When molybdenum sulfoselenide in C2/m, No. 12 ((100)-plane biaxial strain: +2%) is calculated with r²SCAN+rVV10, the mean electron effective mass is 0.63 electron masses.
When CPbSiSn in Cm, No. 8 (at p = 1 GPa) is calculated with AM05, the density of states within about 0.4 eV of the Fermi level is 0.322 states/eV per atom.
We ran rSCAN on Hf2CoNi3Si4 in C222 (+1.5% biaxial strain in the (001) plane) and found that its density of states within about 0.2 eV of the Fermi level is 0.432 states/eV per atom, its spin polarisation near the Fermi level is 7.02 % and its largest spin moment on one atom is 1.122 μB.
When LuN3Sc2 in Immm, No. 71 (uniaxial strain ε = +0.8% along [001]) is calculated with GGA-PBE, the longest distance from N to its first shell of neighbours is 2.348 Å and the mean transverse strain is -0.143 %.
When Ge3Se4Sn in Pm, No. 6 (uniaxially strained by +2% along [100], zero transverse strain) is calculated with HSE06@PBE, the theoretical smallest direct gap is 1.417 eV.
When Ge4Si3Sn in P-43m, No. 215 ((001)-plane biaxial strain: -1%) is calculated with MACE-MPA-0 (machine-learned potential), the lowest optical phonon at the zone centre (negative if imaginary) is 79.18 cm⁻¹.
We ran HSE06 on tetragonal magnesium difluoride and found that its theoretical band gap is 9.5 eV. As measured, it has a band gap of 12.4 eV (reflectance).
We ran MACE-MPA-0+D3(BJ) (machine-learned potential) on AlGaIn2O6 in Cm, No. 8 (-3% (001) biaxial strain, out-of-plane dimension fixed) and found that its energy relative to the unstrained cell is 17.96 meV/atom and its mean in-plane stress, positive in tension is -8.475 GPa.
We ran PET-OMat-S (machine-learned potential) on AgZn in P4/mmm, No. 123 (remark: doubtful: it relaxed to a cell whose proportions differ from the given one's by over 8%) and found that its elastic constant C11 is 96.19 GPa, its elastic constant C12 is 76.74 GPa, its elastic constant C13 is 86.05 GPa, its elastic constant C33 is 82.83 GPa and its elastic constant C44 is 54.50 GPa.
When AlInO5Zn2 in P63/mmc, No. 194 is calculated with GGA-PBEsol, the elastic constant C13 is 120.7 GPa, the elastic constant C33 is 288.4 GPa, the elastic constant C44 is 48.21 GPa, the Poisson's ratio (Hill average) is 0.352, the longitudinal speed of sound in a polycrystal is 6.523 km/s and the transverse speed of sound in a polycrystal is 3.120 km/s.
When scandium orthoniobate in Cmmm, No. 65 is calculated with MACE-MPA-0 (machine-learned potential), the formation energy is -3.1 eV per atom.
We ran GGA-PBE on InLi2Ni in F-43m, No. 216 ((111)-plane biaxial strain: -1.2%) and found that its density of states within about 0.2 eV of the Fermi level is 0.450 states/eV per atom and its mean Fermi velocity is 6.988 10⁵ m/s.
When scandium sesquioxide in R-3c, No. 167 (at p = 4 GPa) is calculated with r²SCANh, the theoretical smallest direct gap is 5.894 eV. As measured, Sc2O3 (bixbyite, Ia-3) at ambient pressure has a band gap of 6.3 eV.
We ran GGA-PBEsol on Cu2Li2O6Te in C2/m, No. 12 and found that its net magnetic moment is 0.0 μB per atom.
When NiPd3Pt4Si8 in Pm, No. 6 is calculated with r²SCAN, the density of states within about 0.4 eV of the Fermi level is 0.249 states/eV per atom.
We ran WC on GeHf3O8 in C2, No. 5 (shear strain of +2.25% between the [001] and [010] directions) (remark: doubtful) and found that its hole mass (harmonic mean over directions) is 1.994 m_e.
When As4Mn4NaSc in C2/m, No. 12 ((010)-plane biaxial strain: +2%) is calculated with GGA-PBEsol, the net magnetic moment is 0.7 μB per atom.
We ran r²SCAN on NbTi3O8 in Pmm2 (+1.2% biaxial strain in the (010) plane) and found that its volume is 18 Å³ per atom.
We ran GGA-PBE on NaAuTe in P63/mmc (+0.5% uniaxial strain along [0001]) and found that its lowest optical phonon at the zone centre (negative if imaginary) is 13.46 cm⁻¹.
When InBPSb in R3m (at 6 GPa) is calculated with PW91, the theoretical smallest direct gap is 0.844 eV.
When Li4Mn3O8 in R-3m, No. 166 is calculated with PBE+U, the net magnetic moment is 0.6 μB per atom.
When CdO2Sn in P4mm, No. 99 is calculated with r²SCAN+rVV10, the volume is 17 Å³ per atom.
When NbO8Ru2W in P2/m, No. 10 (+1.6% (100) biaxial strain, out-of-plane dimension fixed) is calculated with GGA-PBE (remark: doubtful), the energy relative to the unstrained cell is 7.884 meV/atom.
We ran LDA on In2GaSb3 in Imm2 and found that its bulk modulus is 49 GPa.